Computed values

At the DFT-PBEsol level, intermetallic MgTi₂Pd₃ (space group P4/mmm, no. 123) shows a mean atomic volume of 15 Å^3/atom. According to rev-vdW-DF2, rhombohedral diantimony tritelluride has a mean atomic volume of 33 Å^3/atom. In experiments on it, the volume is 31.24 Å³/atom (diffraction).